Computed values

Q: What does PBE give for PbSiGe2 [P-4m2, #115] (chemically ordered, P-4m2)?
A: The a-axis length is 4.205 Å, the lattice parameter c is 6.121 Å, the density is 5.839 g/cc and the mean nearest-neighbour distance is 2.548 Å.

Task: estimate the PBEsol result for Ag2CuSn [Pm, #6] (biaxially strained by +2.4% in the (001) plane).
Answer: a-axis length 5.166 Å, unit cell dimension b 4.692 Å, lattice parameter c 5.650 Å, density 9.658 g/cc, mean nearest-neighbour distance 2.753 Å and shortest Cu nearest-neighbour distance 2.712 Å

Q: What does rev-vdW-DF2 give for ordered W0.25Mo0.75Te2 [Imm2, #44] ([100] axis strained uniaxially by -1.5%)?
A: The a-axis length is 3.482 Å, the unit cell dimension b is 28.22 Å, the lattice parameter c is 6.142 Å, the density is 8.212 g/cc, the mean nearest-neighbour distance is 2.725 Å and the shortest Mo nearest-neighbour distance is 2.724 Å.

Task: estimate the PBE+D3(BJ) result for β-GaS [P63/mmc] (-0.75% uniaxial strain along [1-100]).
Answer: a-axis length 3.568 Å, lattice parameter c 15.44 Å, density 3.953 g/cc, mean nearest-neighbour distance 2.334 Å, shortest S nearest-neighbour distance 2.334 Å and longest center-to-vertex distance in the S coordination polyhedron 2.339 Å
Measurements on unstrained GaS (GaS type, P63/mmc) find a = 3.587 Å. Measurements on unstrained GaS (hexagonal, P63/mmc) find a density of 3.75 g/cm³.

Task: estimate the PBEsol result for CoNi3Si4 [R3, #146] ([0001] axis strained uniaxially by -1%).
Answer: a-axis length 6.312 Å, lattice parameter c 7.570 Å, density 6.625 g/cc, mean nearest-neighbour distance 2.328 Å, shortest Co nearest-neighbour distance 2.283 Å and longest center-to-vertex distance in the Co coordination polyhedron 2.382 Å

Task: estimate the PBE result for Cd4HgTe5 [Imm2].
Answer: a-axis length 4.695 Å, unit cell dimension b 23.43 Å, lattice parameter c 6.616 Å, density 5.880 g/cc and mean nearest-neighbour distance 2.867 Å

Q: What does PBE+U give for Tl4FeF7 [F-43m, #216]?
A: The a-axis length is 10.63 Å.

Task: estimate the PBE+D3(BJ) result for CdCl2-type NiCl2 (under 4.5 GPa).
Answer: a-axis length 3.378 Å, lattice parameter c 15.93 Å, density 4.102 g/cc, mean nearest-neighbour distance 2.348 Å, shortest Cl nearest-neighbour distance 2.348 Å and longest center-to-vertex distance in the Cl coordination polyhedron 2.348 Å
In experiments on NiCl2 (R-3m) at ambient pressure, a = 3.48 Å and the density is 3.51 g/cm³ (298 K).

Task: estimate the PBE result for CdSnSbBi [R3m, #160].
Answer: a-axis length 4.759 Å, lattice parameter c 22.92 Å, density 6.226 g/cc and mean nearest-neighbour distance 2.857 Å

Q: What does PBEsol give for Y3Ni13B2 [P6/mmm, #191] (under 4.5 GPa)?
A: The a-axis length is 4.832 Å, the lattice parameter c is 10.71 Å, the density is 8.063 g/cc, the mean nearest-neighbour distance is 2.286 Å, the shortest Y nearest-neighbour distance is 2.790 Å and the longest center-to-vertex distance in the Y coordination polyhedron is 3.176 Å.
As measured, Y3Ni13B2 (P6/mmm) at ambient pressure has a = 4.952, c = 10.906 Å (1.8 K, neutron powder diffraction).

Task: estimate the PBEsol result for K4CuAlF8 [C2/m, #12] (biaxially strained by -2% in the (001) plane).
Answer: a-axis length 13.73 Å, unit cell dimension b 3.749 Å, lattice parameter c 8.705 Å, density 3.106 g/cc, mean nearest-neighbour distance 2.102 Å and shortest K nearest-neighbour distance 2.449 Å

Q: What does PBEsol give for CdHgZr2S6 [R32] (+0.8% biaxial strain in the (0001) plane)?
A: The a-axis length is 6.660 Å, the lattice parameter c is 17.32 Å, the density is 5.151 g/cc, the mean nearest-neighbour distance is 2.496 Å, the shortest Cd nearest-neighbour distance is 2.484 Å and the longest center-to-vertex distance in the Cd coordination polyhedron is 2.484 Å.

Task: estimate the PBE result for WMoN2 [P3m1] (-0.75% biaxial strain in the (11-20) plane).
Answer: a-axis length 2.930 Å, lattice parameter c 6.308 Å, density 10.81 g/cc, mean nearest-neighbour distance 1.984 Å, shortest W nearest-neighbour distance 1.976 Å and longest center-to-vertex distance in the W coordination polyhedron 2.077 Å

Task: estimate the PBEsol result for CsKAgInCl6 [I-4m2, #119].
Answer: a-axis length 7.302 Å, lattice parameter c 10.32 Å, density 3.666 g/cc and mean nearest-neighbour distance 2.760 Å

Task: estimate the PBEsol result for Al2Ga2P3As [Pm] (at 2 GPa).
Answer: a-axis length 6.348 Å, unit cell dimension b 3.855 Å, lattice parameter c 6.671 Å, density 3.675 g/cc, mean nearest-neighbour distance 2.354 Å and shortest Ga nearest-neighbour distance 2.346 Å

Task: estimate the PBE result for ordered Hf0.5Zr0.5N [C2/m, #12] ([001] axis strained uniaxially by +1.5%).
Answer: a-axis length 12.26 Å, unit cell dimension b 3.165 Å, lattice parameter c 5.585 Å, density 10.25 g/cc, mean nearest-neighbour distance 2.278 Å and shortest N nearest-neighbour distance 2.269 Å